Simulation summary

PET-OMAD-S (machine-learned potential) run on HfSrSb2S2 (P4mm) finished: atomic volume = 23.7 A^3/atom
DFT (PBEsol) run on NbHf2TiO8 (C2/m) (remark: doubtful: it includes the strain energy of another functional's geometry) finished: enthalpy of formation = -3.22 eV per atom
DFT (PBEsol) run on Sr3HfTiO7 (I4mm), -1.5% uniaxial strain along [001] finished: strain energy per atom = 2.522 meV/atom, uniaxial stress σ (positive in tension) = -3.809 GPa
PW91 run on RuHfSr2O6 (I4/m) finished: electronic density of states near the Fermi level (within about 0.2 eV) = 0.278 states/eV per atom, DOS spin polarization near EF = -98.63 %, largest on-site spin moment = 1.331 μB
PBE+U run on KCrSnO4 (Cc) finished: atomic volume = 18.3 A^3/atom
DFT (PBEsol) run on Ru6MoTi (P-6m2), +1.6% isotropic strain within the (11-20) plane finished: unit-cell parameter a = 5.494 Å, unit cell dimension c = 4.356 Å, crystallographic density Dx = 11.11 g/cm^3, mean nearest-neighbor separation = 2.661 Å, minimum first-shell distance around Ti = 2.653 Å, first-shell Ti bond distance (max.) = 2.774 Å
DFT (PBE) run on VTiHf2O8 (P2/m), +1.5% [001]/[010] shear strain finished: mean nearest-neighbor separation = 1.980 Å, minimum first-shell distance around O = 1.908 Å, first-shell O bond distance (max.) = 2.118 Å
SCAN run on Sn2TeS (P4/mmm) (remark: without LO-TO splitting) finished: maximum zone-center phonon frequency (no LO-TO splitting) = 96 cm^-1
HSE06 hybrid DFT run on GeSn5N8 (Pm) finished: theoretical bandgap energy = 1.32 eV
rSCAN run on TiAl2SrO6 (R32) finished: theoretical bandgap energy = 2.16 eV
PET-MAD-S 1.6+D3(BJ) (machine-learned potential) run on HCl (I4mm), P = 2 GPa finished: atomic volume = 15.8 A^3/atom; vs experimental value: HCl (Cmc21) at ambient pressure: volume = 19.77 Å³/atom (diffraction)
RPBE run on VN (P4/nmm) finished: N(EF) = 0.778 states/eV per atom, average vF = 4.472 10⁵ m/s
r2SCAN meta-GGA run on CuAgCl2 (R-3m) (remark: doubtful: it includes the strain energy of another functional's geometry) finished: enthalpy of formation = -0.50 eV per atom
MACE-MPA-0 (machine-learned potential) run on zinc-blende GaN, +1.5% isotropic strain within the (001) plane finished: strain energy per atom = 3.473 meV/atom, average in-plane normal stress (+ tensile, − compressive) = 3.175 GPa
DFT (PBE) run on Al2GaScN4 (Cm), +1.6% isotropic strain within the (010) plane finished: static relative permittivity = 11.1
DFT (PBE) run on B1 KCl, -3.6% isotropic strain within the (001) plane finished: crystallographic density Dx = 2.023 g/cm^3, mean nearest-neighbor separation = 3.076 Å, minimum first-shell distance around K = 3.076 Å, first-shell K bond distance (max.) = 3.233 Å, out-of-plane strain normal to (001) = 1.307 %; vs experimental value: unstrained KCl (sylvine, Fm-3m): density = 1.984 g/cm³